DFT results

TiO2 (Fd-3m), +1.5% biaxial strain in the (001) plane by DFT-PBE → min. optical phonon freq. at Γ (imag. as negative) 49.92 1/cm, average high-frequency dielectric constant 3.235, n_∞ (orientational average) 1.798, optical birefringence (extraordinary minus ordinary) -0.036; vs observed: unstrained TiO2 (anatase, I41/amd): refractive index = 2.52 (mean index); unstrained TiO2 (rutile, P42/mnm): electronic permittivity = 7.37 (weighted mean over directions), size of the birefringence = 0.287 (mean value)
rhombohedral Sb₂Se₃ by DFT (LDA) → volume 25 Å3/atom; vs observed: Sb2Se3 (Pnma): volume = 27.09 Å³/atom (diffraction)
SnWO₅ (Pm, #6), (001) biaxial strain, ε = -0.75% by DFT-PBEsol → maximum first-shell Sn–neighbour separation r_max 2.174 angstrom, ε_zz (z normal to the (001) plane) 0.189 %
TiGeSi₂N₄O₂ (P1, #1), -1% uniaxial deformation along [010] by PET-OMAD-S (machine-learned potential) → volume 13 Å3/atom
LuAlO3 (Cm) by MACE-MPA-0+D3(BJ) (machine-learned potential) → volume 11 Å3/atom
CuZnO2 (P-4m2), at 4 GPa by DFT-PBEsol → a 3.103 angstrom, unit cell dimension c 4.640 angstrom, ρ 5.982 g/cm^3, mean distance to the closest neighbouring atom 1.936 angstrom, average of the 4 shortest interatomic distances from the Cu site 1.935 angstrom
ordered Mg₀.₂Hg₀.₄Zn₀.₄S (Imm2, #44) by DFT (LDA) (remark: doubtful: it includes the strain energy of another functional's geometry) → formation energy from the elements -0.8 eV atom⁻¹
Ti3InN (Pm-3m), +2.25% uniaxial strain along [110], other dimensions held by vdW-DF-cx → min. optical phonon freq. at Γ (imag. as negative) 145.4 1/cm